{"compound": "Mg3Cd2ZnTe6", "space_group": "P3m1", "method": "MACE-MPA-0+D3(BJ) (machine-learned potential)", "formation energy from the elements [eV/atom]": -0.58}
{"compound": "ordered In0.75Ga0.25As", "space_group": "I4/mmm", "system": "pressure: 0.5 GPa", "method": "HSE06", "calculated band gap [eV]": 0.00, "measured": "In0.75Ga0.25As (alloy, F-43m) at ambient pressure: band gap = 0.57 eV (12 K, band-to-band photoluminescence peak)"}